First-principles data

With CAM-B3LYP, we obtain for Ba6SnGeO2 (No. 225) a theoretical electronic band gap of 1.94 eV. With r2SCAN, we obtain for Sr3AsBr3 (No. 221) (remark: without LO-TO splitting) a top zone-centre optical mode of 151 1/cm. Calculations on CdPdAu6 (No. 139) (at 2 GPa) with r2SCAN (remark: without LO-TO splitting) yield a top zone-centre optical mode of 161 1/cm. With r2SCAN, we obtain for Au2B (No. 58) a lowest zone-centre optic mode frequency (negative when imaginary) of -29.90 1/cm. Calculations on Sr4ZrPb3O12 (No. 2) with HSE06 yield a theoretical E_g (direct) of 2.288 eV. Calculations on ReMo2S3Se2Te (Cm) with LDA yield a DOS near E_F (about ±0.4 eV) of 0.456 states/eV per atom. Calculations on Ga5NAs4 (No. 119) with r2SCAN+D4+SOC yield a formation energy of -0.31 eV atom⁻¹. Calculations on body-centered cubic Ta (+4.5% shear strain between [110] and [001]) with r2SCAN yield a DOS near E_F (about ±0.2 eV) of 1.307 states/eV per atom, a mean Fermi velocity ⟨v_F⟩ of 5.991 10⁵ m/s, a Drude plasma energy ħω_p averaged over directions of 8.852 eV, a mean ρ_0 × λ over crystal directions of 4.306 10⁻¹⁶ Ω m² and a τ_shear of 3.416 GPa. Experiment gives unstrained Ta (Im-3m) a plasma energy of 7.2 eV (295 K, Drude fit).